InGaAlAs3 (Pm) was studied in HSE06@PBE, where its calculated band gap equals 1.18 eV.
Within HSE06@PBE, the (11$\bar{2}$0) surface of trigonal AlBN$_2$ (#156) (slab thickness = 5.7 Å) is found to have an ionisation energy of 5.94 eV.
Within GGA-PBEsol, a nanosheet of MnBi$_2$Te$_4$ is found to have a maximum local spin moment of 4.050 Bohr magnetons.
Sn$_{\mathrm{Ir}}^{0}$ (site 2 of 2) in monoclinic Ir$_3$SnO$_8$ (#10) (periodic cell with 24 atoms) was studied in r2SCAN meta-GGA, where its N(E) within ~0.4 eV of E$_F$ equals 0.426 states/eV per atom.
Co3Cu (P-6m2) was studied in GGA-PBE, where its N(E) within ~0.4 eV of E$_F$ equals 0.968 states/eV per atom, its spin polarization around the Fermi energy equals -62.67 %, its Voigt–Reuss–Hill shear modulus equals 68.12 GPa, its isotropic Young's modulus in the Voigt–Reuss–Hill (VRH) scheme equals 181.8 GPa, its elastic stiffness constant C$_{11}$ equals 285.0 GPa and its elastic stiffness constant C$_{12}$ equals 179.4 GPa.
Measurements on bulk Li2O (Fm-3m) find a band gap of 8.0 eV. The (111) surface of Li2O (Fm-3m) (13.2 Å film) was studied in HSE06@PBE, where its calculated band gap equals 4.32 eV.
Within r2SCAN+D4, Cl$_{\mathrm{Te}}$ (site 3 of 3) in trigonal ordered BiTe$_{0.5}$Se$_{0.5}$ (#156) (1 of 9 replaced) (remark: doubtful) is found to have a cell spin magnetic moment of 0.002 Bohr magnetons and a maximum local spin moment of 0.000 Bohr magnetons.
Within TPSS, Ge$_{\mathrm{Rh}}^{0}$ in B20 rhodium monogermanide (#198) (periodic cell with 32 atoms) is found to have a N(E) within ~0.4 eV of E$_F$ of 0.382 states/eV per atom.
Within r2SCAN meta-GGA, V$_{\mathrm{Hf}}^{0}$ (site 2 of 4) in tetragonal Hf$_8$N$_5$ (#115) (26-atom supercell, Hf-rich conditions) is found to have a formation energy of 2.74 eV.
Experiment gives SrF2 (Fm-3m) a volume of 15.54 Å³/atom (diffraction). SrF2 (Pnma) was studied in DFT-LDA, where its cell volume per atom equals 13.8 Å³ per atom.
The (010) surface of orthorhombic NbMo (#65) (slab thickness = 18.2 Å) was studied in GGA-PBE, where its work function equals 4.14 eV.
Measurements on bulk Ti (P63/mmc) find a band gap of 0 eV (a metal, no gap). Within GGA-PBE, the (001) surface of cubic titanium (#225) (slab thickness = 8.2 Å) is found to have a calculated band gap of 0.00 eV.
The (11$\bar{2}$0) surface of rhombohedral TiNiSi$_4$ (#166) (slab thickness = 7.3 Å) was studied in GGA-PBEsol, where its average nearest-neighbor distance ⟨d$_{NN}$⟩ equals 2.326 angstrom, its geometric slab thickness excluding atomic radii equals 5.518 angstrom and its shortest interatomic contact equals 2.262 angstrom.
Within GGA-PBEsol, the (11$\bar{2}$0) surface of trigonal GaAlPSb (#156) (slab thickness = 4.1 Å) is found to have a calculated band gap of 1.55 eV.
Within PBE+D3, trigonal ordered InSe$_{0.75}$S$_{0.25}$ (#156) is found to have a calculated largest E$_g$ near the Fermi energy of 0.520 eV and a calculated energy gap between occupied and unoccupied states of 0.520 eV.
cubic Al$_3$BAs$_4$ (#215) was studied in PET-OMat-S (machine-learned potential), where its Voigt–Reuss–Hill shear modulus equals 49.05 GPa, its isotropic Young's modulus in the Voigt–Reuss–Hill (VRH) scheme equals 121.1 GPa, its alloy formation enthalpy from the F$\bar{4}$3m parent compounds BAs and AlAs equals 120.8 meV/atom, its polycrystalline Poisson's ratio ν (Hill average) equals 0.235, its empirically estimated Vickers hardness equals 7.407 GPa and its longitudinal wave velocity of the polycrystalline aggregate equals 6.041 km s⁻¹.
rhombohedral Nb$_2$CN (#166) was studied in DFT-LDA, where its N(E) within ~0.4 eV of E$_F$ equals 0.331 states/eV per atom.
Within DFT-LDA, the (100) surface of orthorhombic MgCuSe$_2$ (#31) (slab thickness = 4.0 Å) is found to have a calculated band gap of 0.00 eV.
Within GGA-PBEsol, a sheet of SnTeSe (remark: doubtful) is found to have an ionisation energy of 5.42 eV.
Within r2SCAN+D3(BJ)+SOC, neutral Teᵢ in ordered InTe₀.₁₂₅S₀.₁₂₅Se₀.₇₅ (No. 8) (32-atom cell, chemical potentials of the pure elements) (remark: doubtful: it includes the strain energy of another functional's geometry) is found to have a formation energy of 1.43 eV.
Within PBE+D3(BJ), In4TeSe2S (P3m1) is found to have a bulk elastic modulus of 28 GPa.
H substituting for O in CsOs2O6 (I41/amd) (1 in 24) was studied in r2SCAN+D3(BJ), where its substitution energy equals 2.36 eV.
Within GGA-PBEsol, Hg$_{\mathrm{Al}}$ (site 2 of 2) in monoclinic CdAl$_4$O$_7$ (#15) (12.5% Hg-doped) is found to have a cell spin magnetic moment of 1 Bohr magnetons and a maximum local spin moment of 0.175 Bohr magnetons.
rhombohedral Y$_2$ScInN$_4$ (#166) was studied in GGA-PBE, where its electron effective mass equals 0.40 m₀.